Simulation summary

With GGA-PBE, we obtain for 8H-SiC (space group P63mc) (-1% uniaxial strain along [1-100]) a volume per atom of 10.4 Å³/atom. Measurements on unstrained SiC (8-layer polytype, P63mc) find a volume of 10.34 Å³/atom (diffraction).
With LDA, we obtain for ordered PbS0.5Se0.25Te0.25 (space group Cmmm) (+2% uniaxial strain along [010]) a calculated VBM–CBM gap of 0.00 eV.
Calculations on ordered Sc0.5Ga0.5N (space group R-3m) with GGA-PBEsol yield a lowest zone-centre optic mode frequency (negative when imaginary) of 134.1 cm-1 and a mean clamped-ion dielectric constant of 8.990.
With LDA, we obtain for Ge2As2Te5 (space group P-3m1) (remark: doubtful: the k-points may have missed a band edge, or a crossing of bands) an electron effective mass m* of 0.07 m₀.
Calculations on TiSiSe2 (space group Pmm2) with rev-vdW-DF2 yield a crystallographic density Dx of 4.809 g/cc, a nearest-neighbor distance averaged over all atoms of 2.602 angstrom, a unit-cell parameter a of 3.501 angstrom, a lattice constant b of 3.562 angstrom, a lattice parameter c of 6.477 angstrom and an average distance from the Se site to the atoms in its nearest-neighbour shell of 2.622 angstrom.
With HSE, we obtain for InH2F (space group P4/mmm) a calculated VBM–CBM gap of 0.00 eV.
Calculations on Ru4RhCo3 (space group Pmm2) (-2% biaxial strain in the (001) plane) with SevenNet-l3i5 (machine-learned potential) yield a volume per atom of 12.8 Å³/atom.
With WC, we obtain for Pb2HfGeN4 (space group Cm) (+3% uniaxial strain along [100]) an electron effective mass m* of 0.52 m₀.
Calculations on ordered Mg0.5Cd0.5S0.25Se0.25Te0.5 (space group Pmm2) (+1% biaxial strain in the (001) plane, other dimensions held) with HSE06@PBE yield a calculated lowest direct band-gap energy E_dir of 1.837 eV.
With GGA-PBEsol, we obtain for rock-salt LiH (+2% biaxial strain in the (001) plane) a crystallographic density Dx of 0.813 g/cc, a nearest-neighbor distance averaged over all atoms of 1.977 angstrom, a minimum first-shell distance around Li of 1.977 angstrom, a longest Li–neighbour distance in the first coordination sphere of 2.026 angstrom and a perpendicular strain ε⊥ along the (001) normal of -0.456 %. Experimentally, unstrained LiH (Fm-3m) has a density of 0.78 g/cm³ (relative density).
Calculations on CsI (space group Fm-3m) with HSE06@PBE yield a calculated VBM–CBM gap of 4.81 eV. Experimentally, CsI (Pm-3m) has a band gap of 6.4 eV.
With GGA-PBEsol, we obtain for BaSrNb2O6 (space group P4/mmm) (-0.75% biaxial strain in the (001) plane) a perpendicular strain ε⊥ along the (001) normal of 0.518 %.
With PET-OMat-S (machine-learned potential), we obtain for SnSi5C6 (space group P31m) a formation energy of -0.06 eV atom⁻¹.
Calculations on delafossite CuTaN2 (space group R-3m) (+2.4% biaxial strain in the (0001) plane, other dimensions held) with r²SCAN yield a nearest-neighbor distance averaged over all atoms of 1.934 angstrom, a minimum first-shell distance around N of 1.869 angstrom and a longest N–neighbour distance in the first coordination sphere of 1.869 angstrom.
Calculations on Ca4CI4 (space group I4/mmm) with LDA yield a formation energy of -1.37 eV atom⁻¹.
With EAM (force field), we obtain for TiNiAl2 (space group Pmc2_1) (remark: without LO-TO splitting) a top zone-centre optical mode of 318 cm-1.
Calculations on anatase TiO2 (space group I41/amd) with optB86b-vdW yield a volume per atom of 11.5 Å³/atom. When it is measured, the volume is 11.36 Å³/atom (diffraction).
With rigid-ion Morse (force field), we obtain for rutile GeO2 (space group P42/mnm) (at 8 GPa) a volume per atom of 9.2 Å³/atom. Measurements on GeO2 (P42/mnm) at ambient pressure find a volume of 9.26 Å³/atom (diffraction).
Calculations on ordered NiGe0.5Si0.5 (space group Pmc2_1) (+1.5% biaxial strain in the (001) plane) with GGA-PBEsol yield a unit-cell parameter a of 3.475 angstrom, a lattice constant b of 5.709 angstrom, a lattice parameter c of 5.110 angstrom, a crystallographic density Dx of 7.146 g/cc, a nearest-neighbor distance averaged over all atoms of 2.296 angstrom and a minimum first-shell distance around Ni of 2.271 angstrom.
With PBE+D3(BJ), we obtain for MoSeS (space group C2/m) (+2% biaxial strain in the (100) plane, other dimensions held) an energy relative to the unstrained structure of 10.76 meV/atom and an average in-plane stress (tensile positive) of 4.670 GPa.
Calculations on Nb2FePt3 (space group R-3m) with MACE-MPA-0 (machine-learned potential) (remark: not the ground state; without LO-TO splitting) yield a top zone-centre optical mode of 300 cm-1.
With GGA-PBE, we obtain for K8LiAlP4 (space group C2/m) (+1.5% biaxial strain in the (010) plane) a longest P–neighbour distance in the first coordination sphere of 2.364 angstrom and a perpendicular strain ε⊥ along the (010) normal of -0.816 %.
With r²SCAN, we obtain for ordered TiSi0.5Ge0.5 (space group Pmmm) a calculated VBM–CBM gap of 0.00 eV.
Calculations on Cs2CdZnO3 (space group Pc) (+1% biaxial strain in the (100) plane) with GGA-PBEsol yield a volume per atom of 18.6 Å³/atom.
Calculations on CaSbI (space group Fmmm) with GGA-PBE yield a formation energy of -0.87 eV atom⁻¹.
Calculations on HfZr2CN2 (space group P-3m1) with WC yield a DOS within ~0.2 eV of EF of 0.289 states/eV per atom.
With PET-OMat-S (machine-learned potential), we obtain for Ni6GaAl (space group P4/mmm) (+3% biaxial strain in the (001) plane) a volume per atom of 11.5 Å³/atom.
Calculations on CSi3O8 (space group P3m1) with GGA-PBE yield an electron effective mass m* of 0.60 m₀.
With LDA, we obtain for YScTa2O8 (space group P2) (+1.5% biaxial strain in the (001) plane) a volume per atom of 11.4 Å³/atom.
Calculations on TiWCN (space group P3m1) with LDA yield a DOS within ~0.2 eV of EF of 0.544 states/eV per atom, a Fermi velocity averaged over the Fermi surface of 2.389 10⁵ m/s and a largest local spin magnetic moment μ_spin of 0.000 μB.
Calculations on a nanosheet of MnBr2 with HSE yield a largest local spin magnetic moment μ_spin of 4.577 μB.
Calculations on ordered SrZr0.5Ti0.5O3 (space group P4/mcc) (+3% biaxial strain in the (001) plane) with GGA-PBEsol yield a volume per atom of 13.4 Å³/atom.